Experimentally, undoped NiCl2 (R-3m) has a band gap of 4.7 eV (single crystal, 100 K, photoconductivity). HSE06 gives Se substituting for Cl (site 2 of 2) in NiCl2 (space group P63mc) (1 in 16) a calculated max. energy gap near EF of 1.903 eV, a calculated occupied-unoccupied gap of 0.000 eV, a total magnetization of the cell of 15 μB and a largest atomic spin magnetic moment of 1.637 μB.

rev-vdW-DF2 predicts that orthorhombic Sr3ZnIn (space group Cmcm, No. 63) has an electronic DOS in a window of about ±0.2 eV centered on the Fermi energy of 0.620 states/eV per atom.